| crystal | symmetry | system | theory | average volume per atom [Å^3/atom] | experimental value |
|---|---|---|---|---|---|
| Ge1 N4 Si1 Zn2 | Pc, No. 7 | - | PBE | 11.1 | - |
| SrSc2HfO6 | R32 | - | MACE-MPA-0 (machine-learned potential) | 12.9 | - |
| Cd5 Se1 Te4 | R3m, No. 160 | - | PBEsol | 33.0 | - |
| AlGaP2 (aluminum gallium phosphide) | P-4m2, No. 115 | - | PET-MAD-S 1.6 (machine-learned potential) | 20.4 | - |
| TaVWC2 (tantalum vanadium tungsten carbide) | R3m, No. 160 | - | PBEsol | 11.3 | - |
| Cd3HgSe4 (cadmium mercury selenide) | Pm, No. 6 | - | PBE+D4 | 29.2 | - |
| CaBaSn2O6 | P4/mmm | - | MS2 | 13.5 | - |
| Hg2 S1 Se1 | Cm, No. 8 | +2.4% (010) biaxial strain | PET-OMAD-S (machine-learned potential) | 27.6 | - |
| BaPbNb2O6 (barium lead niobium oxide) | P4/mmm, No. 123 | - | PBE | 13.8 | - |
| MgZrTa2O8 (magnesium zirconium tantalum oxide) | Cm, No. 8 | +3% (001) biaxial strain | PET-OMAD-S+D3(BJ) (machine-learned potential) | 12.8 | - |
| half-Heusler YNiBi | - | - | CHGNet 0.3.0+D3(BJ) (machine-learned potential) | 22.1 | - |
| C4 Lu1 P4 Y1 | P4/m, No. 83 | - | PBEsol | 14.6 | - |
| HfSi2O6 | C222 | - | PBEsol | 17.0 | - |
| CdSnPbCl6 (cadmium tin lead chloride) | P312, No. 149 | - | PET-OMat-S (machine-learned potential) | 29.6 | - |
| Cs2 I6 Li1 Sb1 | Fm-3m, No. 225 | -0.75% (001) biaxial strain | PBEsol | 40.5 | - |
| hcp Cu | - | relaxed from P-3m1 | PET-MAD-S 1.6 (machine-learned potential) | 11.5 | Cu (Fm-3m): volume = 11.83 Å³/atom (diffraction) |